| Formula | Space group | System | Method | Remark | Result | observed |
|---|---|---|---|---|---|---|
| kyanite (Al<sub>2</sub>SiO<sub>5</sub>) | - | - | HSE06 | - | calculated bandgap 7.72 eV | band gap = 9.4 eV (kyanite, 300 K, normal-incidence specular reflectance) |
| YAB (YAl<sub>3</sub>B<sub>4</sub>O<sub>12</sub>) | - | at 4 GPa | HLE17 | - | calculated E<sub>g</sub>^dir 6.336 eV | YAl3B4O12 (R32) at ambient pressure: optical gap = 7.29 eV (vacuum-ultraviolet transmission cutoff) |
| C<sub>5</sub>H<sub>9</sub>NO<sub>3</sub>S | P1 | at 3 GPa | rVV10 | - | calculated bandgap 3.77 eV | - |
| Na<sub>2</sub>GeI<sub>4</sub> | I4/mmm | - | r2SCAN | - | E<sub>f</sub> -0.96 eV atom⁻¹ | - |
| 6H-zinc sulphide | P6<sub>3</sub>mc | +2% biaxial strain in the (10-10) plane | PBEsol | - | strain energy 5.946 meV/atom; avg. in-plane stress (+ = tension) 2.693 GPa | - |
| Fe<sub>2</sub>Pd<sub>2</sub>Ni<sub>5</sub> | C2/m | - | EAM (force field) | - | mean atomic volume 12.1 Å³ per atom | - |
| Ga2CrTeO8 | Cmmm, #65 | - | PBEsol+DMFT | - | largest lasting magnetic moment of any d shell in the paramagnetic regime 2.034 μ_B; max. d-shell μ<sub>inst</sub> 2.365 μ_B | - |
| ZnIr2Ge | Fm-3m | - | TM | - | E<sub>f</sub> -0.27 eV atom⁻¹ | - |
| NaO (sodium peroxide) | Cmce | - | TASK | - | hole effective mass m<sub>h</sub>* harmonically averaged over directions 3.186 m_0 | - |
| CoCu | Amm2 | - | r2SCAN | - | magnetic moment 0.88 μB/atom | - |
| In<sub>5</sub>Sn<sub>2</sub> | C2/m | - | MACE-MPA-0 (machine-learned potential) | doubtful: it relaxed to a cell whose proportions differ from the given one's by over 8% | mean atomic volume 27.4 Å³ per atom | - |
| PbTe<sub>3</sub> | P4/nmm | - | MACE-MPA-0 (machine-learned potential) | without LO-TO splitting | highest phonon wavenumber at q = 0 (without LO–TO splitting) 105 cm^-1 | - |
| La2WO6 | C2/m | - | mTASK | - | calculated E<sub>g</sub>^dir 2.713 eV | - |
| Ge<sub>2</sub>Sn<sub>3</sub>ZnO<sub>6</sub> | P4mm | at 1 GPa | r2SCAN+rVV10 | - | lattice parameter along the a axis 3.729 Å; unit-cell parameter c 13.14 Å; crystal density 6.022 g/cm³; average nearest-neighbour interatomic distance 2.086 Å; shortest Ge–neighbor distance in the first coordination shell 2.086 Å; d<sub>max</sub> from Ge to its first coordination shell 2.093 Å | - |
| HgGaSbTe | R3m | - | rSCAN | - | mean atomic volume 32.0 Å³ per atom | - |
| CrIr<sub>2</sub>Ge | Fm-3m | - | TM | - | DOS within ~0.2 eV of E<sub>F</sub> 0.612 states/eV per atom; mean carrier speed at the Fermi energy 2.502 10⁵ m/s; DOS spin polarization near E<sub>F</sub> 95.30 %; highest spin magnetic moment among all atomic sites 2.831 μ_B | - |
| Sn<sub>6</sub>CO<sub>2</sub> | P-31m | - | PBEsol | - | E<sub>f</sub> 0.10 eV atom⁻¹ | - |
| SnGeSi<sub>4</sub>N<sub>8</sub> | I-4 | - | r2SCAN | - | speed of sound (shear waves, polycrystal) 5.175 km/s; θ<sub>D</sub>^el 779.6 K | - |
| Ag<sub>2</sub>MgSiO<sub>4</sub> | I-4 | at 4 GPa | HSE06 | - | volumetric change -3.414 % | - |
| Ti<sub>3</sub>Ta<sub>5</sub> | P4/mmm | - | r2SCAN | - | mean atomic volume 17.7 Å³ per atom | - |
| Y<sub>2</sub>SnTe<sub>4</sub> | Cm | - | PBEsol | - | hole effective mass m<sub>h</sub>* harmonically averaged over directions 0.956 m_0 | - |
| Au1 Ba2 N1 | Cmcm | -1% equibiaxial strain in (001) | r2SCAN | - | d<sub>max</sub> from N to its first coordination shell 2.888 Å; ε<sub>zz</sub> (z normal to the (001) plane) 0.945 % | - |
| PtCu<sub>3</sub>Al<sub>3</sub> | R3m | - | r2SCAN | - | mean atomic volume 13.6 Å³ per atom | - |
| Li<sub>3</sub>CrO<sub>8</sub> | I-42m | - | vdW-DF2 | - | mean atomic volume 10.3 Å³ per atom | - |
| TiSn<sub>2</sub>S<sub>5</sub>Se | Cm | - | M05-2X | - | calculated E<sub>g</sub>^dir 3.993 eV | - |
| NaCdF3 | R3c | on the lattice of NaHgF3 | PBEsol | - | bulk elastic modulus 45 GPa | - |
| YAl<sub>5</sub>B<sub>2</sub>N<sub>8</sub> | P3m1 | - | LDA | doubtful: it includes the strain energy of another functional's geometry | E<sub>f</sub> -1.27 eV atom⁻¹ | - |
| Ni<sub>2</sub>AuIn<sub>2</sub> | P3m1 | - | MACE-MPA-0 (machine-learned potential) | - | E<sub>f</sub> -0.16 eV atom⁻¹ | - |
| Ta2CrTe6 | C2/m | - | PBEsol | - | magnetic moment 0.31 μB/atom | - |
| ScFeC2 | Amm2 | - | WC | - | DOS within ~0.2 eV of E<sub>F</sub> 0.563 states/eV per atom; mean carrier speed at the Fermi energy 2.274 10⁵ m/s; DOS spin polarization near E<sub>F</sub> -25.78 %; highest spin magnetic moment among all atomic sites 0.773 μ_B | - |
| γ-selenium dioxide | Pmc2<sub>1</sub> | -3% biaxial strain in the (001) plane, other dimensions held | r2SCAN+D3(BJ) | - | calculated E<sub>g</sub>^dir 4.311 eV | - |
| 2H-gallium phosphide | - | +1.5% shear strain between [1-100] and [0001] | GLLB-SC | - | calculated bandgap 2.20 eV | GaP (wurtzite, P63mc): band gap = 2.13 eV (nanostructure, 4 K) |